Computed values

## lithium niobite (LiNbO2), Au_Li, 1 out of 8
HSE06 results
calculated largest spacing between adjacent energy levels near the Fermi level: 1.676 eV
calculated gap between the highest occupied and lowest unoccupied levels: 1.676 eV

## monoclinic ordered Sc0.5Ga0.25Al0.25N in Pm, No. 6, B_Ga, 1 out of 4
DD-RSH-CAM results
calculated largest spacing between adjacent energy levels near the Fermi level: 4.105 eV
calculated gap between the highest occupied and lowest unoccupied levels: 4.105 eV

## orthorhombic AgNCO in Cmcm, No. 63, Cr_Ag, 1 out of 8
M05-2X results
remark: doubtful
calculated largest spacing between adjacent energy levels near the Fermi level: 2.284 eV
calculated gap between the highest occupied and lowest unoccupied levels: 2.284 eV
measured: undoped AgNCO (Cmcm): optical gap 4.0 eV (optical)

## monoclinic Mg3MoN4 in C2/m, No. 12, neutral V_N (site 2 of 3), simulation box of 48 atoms
HSE06 results
remark: doubtful
calculated largest spacing between adjacent energy levels near the Fermi level: 1.339 eV

## monoclinic AgInSe2O8 in C2/m, No. 12, neutral V_O (site 1 of 3), simulation box of 36 atoms
rev-vdW-DF2 results
calculated largest spacing between adjacent energy levels near the Fermi level: 1.365 eV
calculated gap between the highest occupied and lowest unoccupied levels: 1.365 eV

## CsCrSe2 in R-3m, Sb substituting for Se, 1 in 14
HSE06 results
remark: doubtful
calculated largest spacing between adjacent energy levels near the Fermi level: 0.471 eV

## trigonal ordered In0.5Al0.5B2N3 in P3m1, No. 156, Hg_In, 1 out of 4
r2SCAN results
calculated largest spacing between adjacent energy levels near the Fermi level: 0.284 eV
calculated gap between the highest occupied and lowest unoccupied levels: 0.000 eV

## monoclinic SnPS3 in P21/c, No. 14
DD-RSH-CAM results
calculated largest spacing between adjacent energy levels near the Fermi level: 2.615 eV
calculated gap between the highest occupied and lowest unoccupied levels: 2.615 eV